Computed values

DFT-PBEsol predicts that rock-salt NbC (space group Fm-3m) has a DOS within ~0.4 eV of E_F of 0.361 states/eV per atom.
vdW-DF-cx predicts that a 2D form of CoSBr (space group #59) (4 layers) has a work function φ of 5.77 eV.
MACE-MPA-0+D3(BJ) (machine-learned potential) gives the (001) surface of La2CdSnO6 (space group P21/c) (12.0 Å film) a surface energy of 1.10 J/m².
PET-MAD-S 1.6 (machine-learned potential) predicts that orthorhombic palladium monogermanide has a volume per atom of 16.2 A^3/atom. Measurements on it find a volume of 15.75 Å³/atom (diffraction).
HSE06@PBE predicts that ordered Mg0.25Zn0.75S (space group #31) has a calculated E_g^dir of 3.661 eV. Experiment gives Mg0.25Zn0.75S (alloy, P63mc) a band gap of 3.95 eV (film, 300 K, optical transmission).
DFT (LDA) predicts that ordered Ba0.5Sr0.5RuO3 (space group #38) has a DOS within ~0.4 eV of E_F of 0.613 states/eV per atom.
PBEsol+D3(BJ) gives the (110) surface of cubic BAs (space group F-43m) (20.4 Å film) (remark: doubtful: it includes the strain energy of another functional's geometry) a surface energy of 2.06 J/m².
DFT-PBEsol predicts that the (100) B19 TiPt surface (space group #51) (11.4 Å film) has a surface energy of 2.07 J/m².